According to SevenNet-l3i5 (machine-learned potential), BaCeCo2O6 (P4/mmm) has an elastic constant C44 of 46.46 GPa, a Poisson's ratio (Hill average) of 0.192, a longitudinal speed of sound in a polycrystal of 4.253 km/s, a transverse speed of sound in a polycrystal of 2.626 km/s and an elastic Debye temperature of 379.1 K.

At the MACE-MPA-0 (machine-learned potential) level, WTa5Ag2 (P-4m2) shows an elastic constant C44 of 48.09 GPa, a Poisson's ratio (Hill average) of 0.336, a longitudinal speed of sound in a polycrystal of 3.965 km/s, a transverse speed of sound in a polycrystal of 1.970 km/s and an elastic Debye temperature of 253.4 K.

At the MACE-MPA-0 (machine-learned potential) level, Y2AsSb (P3m1) shows an elastic constant C44 of 50.99 GPa, a Poisson's ratio (Hill average) of 0.241, a longitudinal speed of sound in a polycrystal of 4.625 km/s, a transverse speed of sound in a polycrystal of 2.700 km/s and an elastic Debye temperature of 294.4 K.

According to MEAM (force field), Mn6Co7 (R-3m) has an elastic constant C44 of 41.54 GPa, a Poisson's ratio (Hill average) of 0.346, a longitudinal speed of sound in a polycrystal of 5.516 km/s, a transverse speed of sound in a polycrystal of 2.676 km/s and an elastic Debye temperature of 394.1 K.

At the MACE-MPA-0 (machine-learned potential) level, VPtAl (P63/mmc) (on the lattice of MnPtAl) shows an elastic constant C44 of 17.26 GPa and a Poisson's ratio (Hill average) of 0.378.

At the PET-OMat-S (machine-learned potential) level, Li2NbVTe4 (P-6m2) shows an elastic constant C44 of 40.23 GPa, a Poisson's ratio (Hill average) of 0.194, a longitudinal speed of sound in a polycrystal of 3.757 km/s, a transverse speed of sound in a polycrystal of 2.315 km/s and an elastic Debye temperature of 268.9 K.

According to SevenNet-0 (machine-learned potential), Sc6CoSe2 (P-62m) has an elastic constant C44 of 31.27 GPa, a Poisson's ratio (Hill average) of 0.350, a longitudinal speed of sound in a polycrystal of 5.126 km/s, a transverse speed of sound in a polycrystal of 2.460 km/s and an elastic Debye temperature of 305.6 K.

At the MACE-MPA-0 (machine-learned potential) level, Mg2TiPb (P4/mmm) shows an elastic constant C44 of 40.42 GPa, a Poisson's ratio (Hill average) of 0.263, a longitudinal speed of sound in a polycrystal of 3.963 km/s, a transverse speed of sound in a polycrystal of 2.247 km/s and an elastic Debye temperature of 270.2 K.

According to PET-OMat-S (machine-learned potential), LaRu2In2B (P4/mmm) has an elastic constant C44 of 67.07 GPa, a Poisson's ratio (Hill average) of 0.234, a longitudinal speed of sound in a polycrystal of 5.154 km/s, a transverse speed of sound in a polycrystal of 3.037 km/s and an elastic Debye temperature of 375.8 K.

According to MACE-MPA-0 (machine-learned potential), RhCo2Ir2Al5 (P4/mmm) has an elastic constant C44 of 125.1 GPa, a Poisson's ratio (Hill average) of 0.280, a longitudinal speed of sound in a polycrystal of 6.237 km/s, a transverse speed of sound in a polycrystal of 3.450 km/s and an elastic Debye temperature of 488.7 K.

At the DFT-PBEsol level, Ta4Al23 (P63/mmc) shows an elastic constant C44 of 45.14 GPa, a Poisson's ratio (Hill average) of 0.260, a longitudinal speed of sound in a polycrystal of 6.152 km/s, a transverse speed of sound in a polycrystal of 3.503 km/s and an elastic Debye temperature of 450.0 K.

According to PET-OMat-S (machine-learned potential), CdHfN2 (I41/amd) has an elastic constant C44 of 92.54 GPa, a Poisson's ratio (Hill average) of 0.291, a longitudinal speed of sound in a polycrystal of 5.238 km/s, a transverse speed of sound in a polycrystal of 2.845 km/s and an elastic Debye temperature of 402.7 K.

At the MACE-MPA-0 (machine-learned potential) level, CsLaCdCl6 (P312) shows an elastic constant C44 of 3.91 GPa, a Poisson's ratio (Hill average) of 0.278, a longitudinal speed of sound in a polycrystal of 2.324 km/s, a transverse speed of sound in a polycrystal of 1.288 km/s and an elastic Debye temperature of 125.6 K.

At the PET-MAD-S 1.6 (machine-learned potential) level, YNbGe (I4/mmm) shows an elastic constant C44 of 70.36 GPa and a Poisson's ratio (Hill average) of 0.253.

According to MACE-MPA-0 (machine-learned potential), BaMgCu5P2 (P4/mmm) has an elastic constant C44 of 35.97 GPa, a Poisson's ratio (Hill average) of 0.312, a longitudinal speed of sound in a polycrystal of 4.270 km/s, a transverse speed of sound in a polycrystal of 2.232 km/s and an elastic Debye temperature of 288.8 K.

At the PET-OMat-S (machine-learned potential) level, Al3Ga3Sb4As2 (P3m1) shows an elastic constant C44 of 27.18 GPa, a Poisson's ratio (Hill average) of 0.249, a Vickers hardness (empirical estimate) of 4.595 GPa, a longitudinal speed of sound in a polycrystal of 4.455 km/s, a transverse speed of sound in a polycrystal of 2.575 km/s and an elastic Debye temperature of 280.4 K.

At the PET-OMat-S (machine-learned potential) level, La2PdNiSn2 (P-6m2) (remark: doubtful: it relaxed to a cell whose proportions differ from the given one's by over 8%) shows an elastic constant C44 of 25.22 GPa, a Poisson's ratio (Hill average) of 0.395, a longitudinal speed of sound in a polycrystal of 3.268 km/s, a transverse speed of sound in a polycrystal of 1.361 km/s and an elastic Debye temperature of 156.8 K.

According to EAM (force field), Fe2PtAgNi4 (P4/mmm) has an elastic constant C44 of 68.89 GPa, a Poisson's ratio (Hill average) of 0.342, a longitudinal speed of sound in a polycrystal of 4.211 km/s, a transverse speed of sound in a polycrystal of 2.063 km/s and an elastic Debye temperature of 298.5 K.

At the PET-OMat-S (machine-learned potential) level, TiTa4Hf5 (P4/mmm) shows an elastic constant C44 of 49.00 GPa and a Poisson's ratio (Hill average) of 0.370.

According to PET-MAD-S 1.6 (machine-learned potential), Cs4Na2SbP (P-6m2) has an elastic constant C44 of 10.03 GPa, a Poisson's ratio (Hill average) of 0.249, a longitudinal speed of sound in a polycrystal of 2.501 km/s, a transverse speed of sound in a polycrystal of 1.446 km/s and an elastic Debye temperature of 137.2 K.

According to DFT-HSE06, Li4WO5 (I4) has an elastic constant C44 of 93.99 GPa, a Poisson's ratio (Hill average) of 0.179, a longitudinal speed of sound in a polycrystal of 4.967 km/s, a transverse speed of sound in a polycrystal of 3.107 km/s and an elastic Debye temperature of 491.3 K.

According to SevenNet-0 (machine-learned potential), EuMgAl3 (I-4m2) has an elastic constant C44 of 21.31 GPa, a Poisson's ratio (Hill average) of 0.348, a longitudinal speed of sound in a polycrystal of 4.248 km/s, a transverse speed of sound in a polycrystal of 2.050 km/s and an elastic Debye temperature of 242.7 K.

According to MACE-MPA-0 (machine-learned potential), MnCo2Al3 (P4/mmm) has an elastic constant C44 of 133.1 GPa, a Poisson's ratio (Hill average) of 0.238, a longitudinal speed of sound in a polycrystal of 6.729 km/s, a transverse speed of sound in a polycrystal of 3.946 km/s and an elastic Debye temperature of 567.2 K.

According to DFT-r2SCAN, LiZrIrSi (F-43m) has an elastic constant C44 of 100.2 GPa, a Poisson's ratio (Hill average) of 0.296, a longitudinal speed of sound in a polycrystal of 5.536 km/s, a transverse speed of sound in a polycrystal of 2.979 km/s and an elastic Debye temperature of 403.2 K.

At the EAM (force field) level, Co2Pd2Ni (I4mm) shows an elastic constant C44 of 87.47 GPa, a Poisson's ratio (Hill average) of 0.357, a longitudinal speed of sound in a polycrystal of 4.917 km/s, a transverse speed of sound in a polycrystal of 2.321 km/s and an elastic Debye temperature of 333.3 K.

At the PET-MAD-S 1.6 (machine-learned potential) level, Ti2TaW5 (P42/mmc) shows an elastic constant C44 of 74.03 GPa, a Poisson's ratio (Hill average) of 0.354, a longitudinal speed of sound in a polycrystal of 4.372 km/s, a transverse speed of sound in a polycrystal of 2.076 km/s and an elastic Debye temperature of 274.6 K.

At the SevenNet-l3i5 (machine-learned potential) level, SrPtAg4 (P-6m2) shows an elastic constant C44 of 26.70 GPa, a Poisson's ratio (Hill average) of 0.340, a longitudinal speed of sound in a polycrystal of 3.460 km/s, a transverse speed of sound in a polycrystal of 1.702 km/s and an elastic Debye temperature of 204.6 K.

At the MACE-MPA-0 (machine-learned potential) level, ScAgSi (P-62m) shows an elastic constant C44 of 76.71 GPa, a Poisson's ratio (Hill average) of 0.239, a longitudinal speed of sound in a polycrystal of 5.707 km/s, a transverse speed of sound in a polycrystal of 3.344 km/s and an elastic Debye temperature of 421.5 K.

At the PET-OMat-S (machine-learned potential) level, Hf4Pt4InGaSb2 (I-4) shows an elastic constant C44 of 68.64 GPa, a Poisson's ratio (Hill average) of 0.307, a longitudinal speed of sound in a polycrystal of 4.178 km/s, a transverse speed of sound in a polycrystal of 2.207 km/s and an elastic Debye temperature of 265.5 K.

According to MACE-MPA-0 (machine-learned potential), Ni3Sn-type Mn3Sn has an elastic constant C44 of 40.86 GPa, a Poisson's ratio (Hill average) of 0.248, a longitudinal speed of sound in a polycrystal of 4.174 km/s, a transverse speed of sound in a polycrystal of 2.417 km/s and an elastic Debye temperature of 332.2 K. Experiment gives it a C44 of 52 GPa (hexagonal kagome, antiferromagnetic, single crystal, 300 K, resonant ultrasound spectroscopy).

According to PET-OMat-S (machine-learned potential), Ta3NbMo4 (P4/mmm) has an elastic constant C44 of 42.15 GPa, a Poisson's ratio (Hill average) of 0.378, a longitudinal speed of sound in a polycrystal of 4.868 km/s, a transverse speed of sound in a polycrystal of 2.155 km/s and an elastic Debye temperature of 282.4 K.

At the PET-OMat-S (machine-learned potential) level, Au5AgSb (P4/mmm) shows an elastic constant C44 of 20.16 GPa, a Poisson's ratio (Hill average) of 0.427, a longitudinal speed of sound in a polycrystal of 2.841 km/s, a transverse speed of sound in a polycrystal of 1.013 km/s and an elastic Debye temperature of 125.8 K.